First-principles data

Formula; Space group; Case; Theory; Remark; Result; observed
HfWN₂; P-6m2; P-6m2 order with 25% unlike pairs; DFT-PBE; -; "lattice constant a 2.946 Å; lattice constant c 5.917 Å; density 14.57 g/cm³; mean distance to the nearest neighbour 2.209 Å"; -
ZrSi2O6; C222; -; DFT (LDA); doubtful: it includes the strain energy of another functional's geometry; formation energy -3.2 eV per atom; -
YScB₂O₆; R-3; +2% biaxial strain in the (0001) plane; DFT (LDA); -; calculated smallest direct gap 4.489 eV; -
trigonal Se; P3121; -; TPSS; -; volume 28 Å³ per atom; volume = 27.26 Å³/atom (diffraction)
TaWS₄; -; 2D slab; DFT-PBEsol; -; "mean distance to the nearest neighbour 2.416 Å; height between the outermost atoms 3.127 Å; lattice constant a 3.232 Å; lattice constant b 5.612 Å; mean distance from the S site to its 3 nearest neighbours 2.428 Å"; -
ordered Ga₀.₅Al₀.₅N; Pmn2₁; -; PET-MAD-S 1.6 (machine-learned potential); -; bulk modulus 194 GPa; -
BN (boron nitride); -; 2D slab; MACE-MPA-0 (machine-learned potential); without LO-TO splitting; highest zone-center phonon 747 cm⁻¹; -
ordered Ta₀.₇₅Nb₀.₂₅NO; Cm; -1% biaxial strain in the (100) plane; DFT-r2SCAN; -; "lattice constant a 13.16 Å; lattice constant b 3.824 Å; lattice constant c 6.673 Å; density 7.813 g/cm³; mean distance to the nearest neighbour 1.939 Å; shortest distance from Nb to its first shell of neighbours 1.902 Å"; -
CSi3O8; P3m1; -; DFT-PBEsol; -; volume 15 Å³ per atom; -
SnWSeTe3; P3m1; at 3 GPa; rev-vdW-DF2; -; change in volume -6.871 %; -
Cs2SnI6; Fm-3m; +1% uniaxial strain along [111]; DFT-PBE; -; volume 49 Å³ per atom; unstrained Cs2SnI6 (Fm-3m): volume = 43.67 Å³/atom (293 K, diffraction)
ordered Mg₀.₅Cd₀.₅O; P4/mmm; -; r2SCAN+rVV10; doubtful; density of states within about 0.2 eV of the Fermi level 0.018 states/eV per atom; -
TiN (titanium(III) nitride); -; +2% biaxial strain in the (001) plane, other dimensions held; GFN1-xTB (tight binding); -; "energy relative to the unstrained cell 13.04 meV/atom; mean in-plane stress, positive in tension 9.666 GPa"; -
Na3SbO4; P-43n; -1% biaxial strain in the (111) plane; PW91; -; volume 16 Å³ per atom; unstrained Na3SbO4 (P2/c): volume = 12.21 Å³/atom (diffraction)
PtS; P42/mmc; -; GW (G0W0@PBE); -; calculated band gap 1.1 eV; band gap = 0.64 eV (thermal gap)
YMn₆Sn₆ (Y166); P6/mmm; +1.2% uniaxial strain along [0001]; PW91; -; calculated band gap 0.0 eV; -